First-principles data

compound & symmetry & system & theory & remark & net magnetic moment μ [Bohr magnetons per atom] & observed \\
\hline
MnRuGe & P63/mmc & on the lattice of MnCoGe & HISS & - & 1.22 & - \\
Ga2CrTeO8 & Cmmm & +2.4% biaxial strain in the (001) plane & PBEsol+U & - & 0.17 & - \\
cubic FeTi$_{2}$S$_{4}$ & F$\bar{4}$3m, cubic & +1.5% biaxial strain in the (111) plane & PBEsol & - & 0.00 & - \\
BaCo2Ge & P63/mmc & at 6 GPa & PBEsol & doubtful & 0.29 & - \\
tetragonal Hf$_{2}$Ir$_{2}$CoNiAl$_{2}$ & P$\bar{4}$m2, tetragonal & +1% uniaxial strain along [100] & r2SCAN & - & 0.15 & - \\
post-perovskite Fe$_{2}$O$_{3}$ & - & - & LDA & - & 1.43 & Fe2O3 (maghemite (γ)): saturation moment per atom = 0.5 μB \\
rhombohedral FeCl$_{2}$F$_{6}$ & R$\bar{3}$, rhombohedral & at 3 GPa & rev-vdW-DF2 & - & 0.22 & - \\
Co4Pd5In & P4/mmm & - & HSE06 & doubtful: the cell isn't fully relaxed & 0.95 & - \\
trigonal VZrS$_{2}$Se$_{2}$ & P$\bar{3}$m1, trigonal & - & LDA & - & 0.14 & - \\
monoclinic VPtSe₃Te & Cm, no. 8 & - & rev-vdW-DF2 & - & 0.14 & - \\
tetragonal ZrMn$_{2}$Zn$_{3}$ & P4/mmm, tetragonal & - & optB88-vdW & - & 0.00 & - \\
USn3 & P4/mmm & +4.5% biaxial strain in the (110) plane, other dimensions held & r2SCAN & - & 0.00 & - \\
tetragonal Fe$_{4}$RhGa$_{5}$ & P4/mmm, tetragonal & - & LDA & - & 0.21 & - \\
Mn5B2Ga & I4/mcm & - & r2SCAN & - & 1.15 & - \\
monoclinic Ni$_{2}$AgCu$_{5}$ & C2/m, monoclinic & -1% biaxial strain in the (010) plane & r2SCAN & - & 0.09 & - \\
tetragonal V$_{4}$Mn$_{4}$Co & I4/mmm, tetragonal & - & PBEsol & - & 0.40 & - \\
tetragonal Pt$_{5}$NiZn$_{4}$ & P4/mmm, tetragonal & - & PBEsol+SOC & - & 0.07 & - \\
UPt4Sn & F-43m & - & PBEsol+SOC & - & 0.26 & - \\
tetragonal Co$_{2}$B & I4/mcm, tetragonal & - & HSE06 & - & 0.98 & net moment = 0.54 μB/atom (at a low temperature, by magnetometry, on a single crystal) \\
tetragonal Pt$_{2}$PdFe$_{9}$ & P4/mmm, tetragonal & -1.5% uniaxial strain along [001] & TM & - & 2.11 & - \\
hexagonal NpBr$_{3}$ & P6$_{3}$/m, hexagonal & - & N12 & - & 1.00 & - \\
1T-VTe$_{2}$ & P$\bar{3}$m1, trigonal & +1% uniaxial strain along [0001], other dimensions held & TM & - & 0.37 & - \\
hexagonal Co$_{2}$Al & P6$_{3}$/mmc, hexagonal & - & LDA & - & 0.56 & - \\
rhombohedral CoSnO$_{3}$ & R$\bar{3}$, rhombohedral & -2% uniaxial strain along [0001] & PBEsol & - & 0.60 & - \\